First-principles data

GaSc₃O₆ (Ia-3) was studied in DFT (r2SCAN), where its density equals 4.38 g/cm³, its energy above competing phases equals 45 meV/atom and its cohesive energy equals 6.57 eV/atom. Within DFT (r2SCAN), an Al₉Pt₃Na₂(110) slab (Cmcm) is found to have a surface energy of 1.25 J/m². Experiment gives SiC (P63mc) a volume of 10.34 Å³/atom (diffraction). Within DFT (r2SCAN), wurtzite SiC is found to have a volume of 10.3 Å³ per atom. a Sr₃GeBr₂(001) slab (C2/m) was studied in DFT (r2SCAN), where its surface energy equals 0.29 J/m². wurtzite MgS was studied in DFT-PBEsol, where its largest longitudinal piezoelectric stress coefficient equals 0.69 C/m², its largest longitudinal piezoelectric strain coefficient equals 17.9 pC/N, its largest longitudinal piezoelectric voltage coefficient equals 221.4 mV m/N, its largest piezoelectric shear coefficient equals 22.2 pC/N, its hydrostatic piezoelectric coefficient equals 2.1 pC/N and its largest coupling of a longitudinal thickness vibration equals 8.8 %. Zn₂YBaGe₂ (P6₃/mmc) was studied in DFT (r2SCAN), where its bulk modulus equals 63 GPa. Experiment gives BaSF (C2/m) a band gap of 2.7 eV (optical reflectance). Within hybrid DFT (HSE06), BaSF (C2/m) is found to have a calculated band gap of 3.64 eV. As measured, Y5Ga3 (P4/ncc) has a volume of 25.85 Å³/atom (diffraction). Within DFT (r2SCAN), Y5Ga3 (P63/mcm) is found to have a volume of 26.5 Å³ per atom. Within r2SCAN+U, with HSE06's ε∞, MnMgGe₂O₆ (R3) is found to have a static dielectric constant of 11.4. Th₂CI₃ (Ibam) was studied in DFT (r2SCAN), where its net magnetic moment equals 0.00 μB per atom. In the lab, CaZrSi2O7 (C2) shows a density of 3.63 g/cm³ (gittinsite). CaZrSi2O7 (C2) was studied in r2SCAN+rVV10, where its density equals 3.67 g/cm³, its energy above competing phases equals 14 meV/atom and its cohesive energy equals 6.83 eV/atom. In₇Pt₃ (Im-3m) was studied in DFT-PBEsol, where its shear modulus equals 49 GPa and its Young's modulus equals 127 GPa. Ta4AlC2 (Cmcm) was studied in DFT (r2SCAN), where its shear modulus equals 121 GPa and its Young's modulus equals 311 GPa. Within hybrid DFT (HSE06), Hg₃MgS₄ (P-43m) (temperature: 300) is found to have a lattice thermal conductivity in its best direction at 300 K by the Boltzmann equation in HSE06 of 1.25 W/(m K), a mean lattice thermal conductivity with one isotope of each element at 300 K by the Boltzmann equation in HSE06 of 1.25 W/(m K), a share of the heat-carrying phonons' scattering that is by four-phonon collisions at 300 K by the Boltzmann equation in HSE06 of 35.7 %, a free path beyond which half of the heat is carried at 300 K by the Boltzmann equation in HSE06 of 54.8 nm, a lattice thermal conductivity along a at 300 K by the Boltzmann equation in HSE06 of 1.25 W/(m K) and a lattice thermal conductivity along b at 300 K by the Boltzmann equation in HSE06 of 1.25 W/(m K). Within hybrid DFT (HSE06), Na2HgS2 (P21/c) is found to have a calculated least direct gap of 2.96 eV and a calculated band gap with spin-orbit coupling of 2.84 eV. Within DFT (r2SCAN), the (01-12) surface of Li3MgAu2 (P-3m1) is found to have a surface energy of 0.75 J/m².